Calculated properties

Q: What does r2SCAN meta-GGA give for neodymium tantalate (NdTaO$_{4}$) [No. 14]?
A: The static relative permittivity is 39.2.
In the lab, NdTaO4 (M-type fergusonite, I2/a, C2/c) shows a static permittivity of 18.7 (ceramic, 300 K, infrared reflectivity fit).

Task: estimate the HSE06 hybrid DFT result for BaBi$_{2}$MgO$_{6}$ [No. 146].
Answer: formation energy from the elements -1.71 eV per atom

Q: What does r2SCAN+rVV10 give for KLiP$_{2}$O$_{6}$ [No. 14]?
A: The mass density is 2.51 g cm⁻³, the energy relative to competing phases is 8 meV/atom and the cohesive energy is 5.16 eV per atom.

Task: estimate the HSE06 hybrid DFT result for NaLiAg$_{2}$Te$_{2}$ [No. 31].
Answer: computed VBM–CBM gap 1.16 eV

Q: What does HSE06 hybrid DFT give for Ga3IrSeS2 [Cm]?
A: The computed minimum direct band gap is 2.73 eV.

Task: estimate the r2SCAN meta-GGA result for YAgS2 [I41md].
Answer: clamped-ion dielectric permittivity ε(∞) 6.85, wavenumber of the softest optical phonon 7 cm^-1 and highest phonon frequency 344 cm^-1

Task: estimate the r2SCAN meta-GGA result for ZnPd(CN)$_{4}$ [No. 132].
Answer: computed VBM–CBM gap 4.59 eV

Task: estimate the r2SCAN+rVV10 result for Bi$_{4}$O$_{7}$ [No. 63] (non-spin-polarized).
Answer: mass density 9.67 g cm⁻³ and cohesive energy 3.96 eV per atom

Task: estimate the r2SCAN, of the electrons alone, at long wavelengths result for LiTlSe [No. 129].
Answer: refractive index n 2.766 and optical birefringence 0.319

Q: What does HSE06+D3 give for InSe [R3m]?
A: The atomic volume is 28.1 Å³/atom.

Task: estimate the HSE06 hybrid DFT result for CaSi2B2O8 [Pnma].
Answer: computed minimum direct band gap 7.68 eV

Q: What does r2SCAN+rVV10 give for CoTaTe$_{2}$ [No. 14]?
A: The atomic volume is 22.8 Å³/atom.
As measured, it has a volume of 22.21 Å³/atom (298 K, diffraction).

Q: What does r2SCAN meta-GGA give for Na$_{5}$Ca$_{2}$Al(PO$_{4}$)$_{4}$ [No. 9]?
A: The maximum shear-mode piezoelectric charge coefficient is 15.0 pC/N and the maximum thickness-shear mode (TSM) coupling k² is 6.9 %.

Q: What does r2SCAN meta-GGA give for W$_{3}$O$_{6}$(BO$_{3}$)$_{2}$ [No. 3]?
A: The atomic volume is 14.7 Å³/atom.

Task: estimate the GGA-PBEsol result for SrAcIn [No. 107].
Answer: mass density 6.29 g cm⁻³ and DOS at the Fermi level 1.47 per eV per atom

Task: estimate the r2SCAN meta-GGA result for Rb2CaH4 [I4/mmm].
Answer: formation energy from the elements -0.43 eV per atom